First-principles data

| Formula | Space group | Case | Functional | Remark | Result | experiment |
|---|---|---|---|---|---|---|
| Y2TeSe | R3m | +0.75% uniaxial deformation along [11-20] | HSE12s | - | computed Eg 0.0 eV | - |
| In3Ga2AlN6 | P3m1 | - | PBEsol | - | formation energy per atom -0.4 eV/atom | - |
| Hf3ZrO8 | C2/m | - | HSE06 | - | volume 13 Å^3/atom | - |
| NbIrPb | F-43m | - | r²SCAN | - | conduction-band effective mass 0.27 m₀ | - |
| GaAlS3 | R32 | - | PBEsol | without LO-TO splitting | highest phonon wavenumber at q = 0 (without LO–TO splitting) 395 1/cm | - |
| Ti7VC4 | R3m | - | r²SCAN | doubtful | e-ph resistivity at 300 K (I ∥ ab) 52.45 μΩ cm; c-axis electron-phonon resistivity at 300 K 68.58 μΩ cm; total EPC strength λ 0.179; electron mean free path at 300 K 8.092 nm | - |
| Ag2TeI6 | P-31m | - | rVV10 | doubtful | hole effective mass mh* harmonically averaged over directions 0.727 m₀ | - |
| β-cristobalite SiO2 | I-42d | +4.5% biaxial strain in the (100) plane | Tersoff (force field) | - | volume 17 Å^3/atom | unstrained SiO2 (P3221): volume = 12.56 Å³/atom (diffraction) |
| SmIr2Ge2 | I4/mmm | - | HSEsol | - | electronic density of states near the Fermi level (within about 0.2 eV) 0.363 states/eV per atom; spin polarization P close to the Fermi level 41.78 %; largest single-site spin moment (m_max) 5.788 μB | - |
| TiSiC2 | P63mc | under biaxial strain of -4.5% in the (10-10) plane, other dimensions fixed | HSE06 | - | computed smallest direct gap 1.563 eV | - |
| In2GaAs2Sb | P3m1 | +0.8% uniaxial deformation along [0001] | PET-MAD-S 1.6 (machine-learned potential) | - | volume 29 Å^3/atom | - |
| BaSr2Cd | I4/mmm | - | PET-OMat-S (machine-learned potential) | - | arithmetic mean of the Voigt and Reuss shear moduli 8.69 GPa; Hill Young's modulus EH 21.38 GPa; elastic stiffness constant C11 24.21 GPa; elastic stiffness constant C12 9.31 GPa; elastic stiffness constant C13 7.97 GPa; elastic stiffness constant C33 20.63 GPa | - |